BiSI (P2_1/m) by r2SCAN+rVV10 => cell volume per atom 34.8 Å³/atom; vs measured: BiSI (Pnma): volume = 29.62 Å³/atom (diffraction)